PbCuPF [P4/mmm, tetragonal], on the lattice of SnCuPF; r2SCAN; average nearest-neighbor distance: 2.246 Å; Pb-site bond length averaged over the 2 nearest neighbours: 2.246 Å
VTaWC3 [P3m1, trigonal]; LDA (VWN); D(EF): 0.477 states/eV per atom
CoAl3Cu2 [P4mm], at 1.5 GPa; WC; computed E_gap: 0.00 eV
ordered Hf0.25Zr0.75O2 [P-4m2, tetragonal]; PBEsol; mean atomic volume: 11.0 Å^3/atom
ordered Hf0.5Ti0.5O2 [Pmmn, orthorhombic]; PBEsol; ΔEf: -3.31 eV atom⁻¹ [experiment: HfTiO4 (orthorhombic alpha-PbO2 type, disordered, Pbcn): formation enthalpy -2034 kJ/mol (powder, 298 K, oxide-melt solution calorimetry with tabulated oxide enthalpies)]
Li4H3O3I [P21/m]; PW91; mean atomic volume: 13.9 Å^3/atom
SrPbZr2O6 [I-42m, tetragonal]; PBEsol (remark: doubtful); direction-averaged hole mass mh (harmonic mean): 1.661 m₀
Mn5GeSi2 [Amm2]; PBE; mean atomic volume: 12.8 Å^3/atom